rocksalt cadmium sulphide was studied in r²SCAN, where its volume equals 20 Å³/atom. In experiments on CdS (F-43m), the volume is 24.81 Å³/atom (diffraction).